DFT results

In5GaAlAsSb6 (space group Cm, no. 8) by DFT (PBEsol) → Hill-averaged shear modulus GH 23.46 GPa, Hill Young's modulus EH 60.24 GPa, highest Γ-point phonon frequency of the simulation cell 302.1 1/cm, enthalpy of mixing ΔH_mix from the Imm2 end members Ga6AlAsSb6 and In6AlAsSb6 2.265 meV atom⁻¹, Voigt-Reuss-Hill Poisson ratio ν_VRH 0.284, Vickers hardness (empirical model) 3.542 GPa
BaMgIn3 (space group I-4m2, no. 119), -1% (001) biaxial strain by LDA (VWN) → density of electronic states g(E) within roughly 0.2 eV on either side of the Fermi level 0.322 states/eV per atom
2H-silver gallium oxide by DFT (r2SCAN) → density 7.233 g/cm^3, mean distance to the closest neighbouring atom 2.024 Å, lattice constant a 2.991 Å, unit cell dimension c 12.43 Å, mean bond length at the Ga site for 6-fold coordination 1.998 Å
YLi5F8 (space group I-4m2), on the lattice of LaLi5F8 by DFT (PBEsol) (remark: doubtful: two programs disagree under PBEsol) → theoretical bandgap 7.16 eV
Zr3GeO8 (space group Pmmm, no. 47) by rigid-ion Morse (force field) → cell volume per atom 12.0 A^3/atom; vs lab value: Zr3GeO8 (I-42m): volume = 10.91 Å³/atom (diffraction)
YTi2Ge2 (space group I4/mmm) by hybrid DFT (HSE06) → frequency of the lowest Γ-point optical mode (negative values denote imaginary frequencies) 141.8 1/cm
Ti4GeSiC2 (space group P-6m2, no. 187) by rSCAN (remark: doubtful: it includes the strain energy of another functional's geometry) → formation energy per atom -0.91 eV atom⁻¹
wolframite-type nickel molybdate, +2.4% [100] uniaxial strain by PET-OMat-S (machine-learned potential) (remark: not the ground state; without LO-TO splitting) → highest optical phonon frequency at Γ 794 1/cm; vs lab value: unstrained NiMoO4 (P2/c): highest zone-centre phonon = 852 cm⁻¹ (polycrystal, 295 K, Raman spectroscopy)